1. CdMnSn2O6 (R3, rhombohedral): HSE06 calculated electronic band gap 1.92 eV
2. VPtAl (P63/mmc, hexagonal): r2SCAN calculated electronic band gap 0.00 eV
3. CrVO4-III: HSE06 calculated electronic band gap 3.74 eV; vs measured: optical gap = 2.62 eV (from a Tauc plot for direct transitions, at room temperature, by optical absorption, on a pressed polycrystalline pellet)
4. Cu2ZnGeSe2S2 (C2, monoclinic): HSE06 calculated electronic band gap 1.22 eV; vs measured: Cu2ZnGeSe2S2 (alloy, I-4): band gap = 1.69 eV (film, external quantum efficiency edge)
5. BaH(OH) (Pnma): DD-r²SCANH with spin-orbit coupling calculated electronic band gap 6.11 eV
6. Ti3VC3N (R3m, rhombohedral): r2SCAN calculated electronic band gap 0.00 eV
7. HfAs2 (Pnma, orthorhombic): r²SCAN+rVV10 calculated electronic band gap 0.00 eV
8. GaAsF6 (R-3, rhombohedral): DD-RSH-CAM with spin-orbit coupling calculated electronic band gap 7.58 eV
9. CaCuSF (P4/nmm, tetragonal): HSE06 calculated electronic band gap 2.91 eV
10. In3TeSe3 (C2/m): HSE06 calculated electronic band gap 1.05 eV
11. baddeleyite-type NbON: HSE06 calculated electronic band gap 2.69 eV; vs measured: NbON (P21/c): optical gap = 2.1 eV (at an unstated temperature, on a film)
12. Ge2SiAs3 (C2/m, monoclinic): HSE06 calculated electronic band gap 1.16 eV
13. CaWO4 (I41/a): HSE06 calculated electronic band gap 5.83 eV
14. Ag2HgGeS4 (Pc): DD-RSH-CAM with spin-orbit coupling calculated electronic band gap 1.93 eV
15. calcite-type AlBO3: HSE06 calculated electronic band gap 7.97 eV
16. Sr2Ga2GeO7 (P21, monoclinic): DD-r²SCANH with spin-orbit coupling calculated electronic band gap 6.56 eV